PBEsol run on SnGeO4 [I-4m2] finished: bulk modulus = 164 GPa
PET-OMAD-S (machine-learned potential) run on D022 vanadium trialuminide finished: bulk modulus = 116 GPa
PET-OMAD-S (machine-learned potential) run on Au2Bi [Fd-3m], at 4 GPa finished: bulk modulus = 142 GPa
PBEsol run on Mg3Al5 [Amm2] finished: bulk modulus = 60 GPa
LDA run on TaMo [Pm-3m], at the lattice parameters of WMo finished: bulk modulus = 312 GPa
PBEsol run on ZnTe [F-43m], at 0.5 GPa finished: bulk modulus = 53 GPa; vs experiment: ZnTe (F-43m) at ambient pressure: bulk modulus 51 GPa
PBEsol run on stishovite (silicon dioxide) [P4_2/mnm] finished: bulk modulus = 293 GPa; vs experiment: bulk modulus 316 GPa (stishovite (rutile structure), 298 K, adiabatic)
PBEsol run on HfNbC2 [P4/nmm], superlattice with a 2 + 2 repeat finished: bulk modulus = 282 GPa
PBEsol run on NiBiSe [P2_13] finished: bulk modulus = 99 GPa
PBEsol run on Be [P63/mmc], at 4.5 GPa finished: bulk modulus = 139 GPa; vs experiment: Be (hexagonal, P63/mmc) at ambient pressure: bulk modulus 115.7 GPa (single crystal, 200 K, Reuss value from single-crystal elastic constants)
PBEsol run on B2 CoAl [Pm-3m] finished: bulk modulus = 194 GPa; vs experiment: bulk modulus 162 GPa (CsCl type)
PET-OMat-S (machine-learned potential) run on YScIn2N4 [P4mm] finished: bulk modulus = 164 GPa
PBEsol run on Ca4SeS3 [Pm-3m] finished: bulk modulus = 59 GPa
PET-OMAD-S (machine-learned potential) run on rock-salt strontia [Fm-3m] finished: bulk modulus = 88 GPa; vs experiment: bulk modulus 89.28 GPa (298 K, isothermal)
PBEsol run on Na2LiF3 [Immm] finished: bulk modulus = 55 GPa
PBEsol run on β-nickel monoaluminide finished: bulk modulus = 174 GPa; vs experiment: bulk modulus 166 GPa
PET-OMat-S (machine-learned potential) run on Ti2MoCN2 [P3m1] finished: bulk modulus = 268 GPa
PBEsol run on CaGe [Cmcm] finished: bulk modulus = 51 GPa
PBEsol run on aluminium arsenide (AlAs), (001)-plane biaxial strain: -0.75% finished: bulk modulus = 74 GPa; vs experiment: unstrained AlAs (zincblende, F-43m): bulk modulus 74 GPa
PET-OMAD-S (machine-learned potential) run on HgCdSe2 [R3m] finished: bulk modulus = 51 GPa
PBEsol run on rutile magnesium difluoride [P4_2/mnm] finished: bulk modulus = 98 GPa; vs experiment: bulk modulus 99.57 GPa (rutile, polycrystal, 298 K, isothermal, ultrasonic pulse)
r2SCAN run on CsCl-type PdCa [Pm-3m] finished: bulk modulus = 61 GPa
PBEsol run on ScInN2 [R-3m], (10-10)-plane biaxial strain: -2.4% finished: bulk modulus = 225 GPa
PBEsol run on HfTi [P4/mmm] finished: bulk modulus = 111 GPa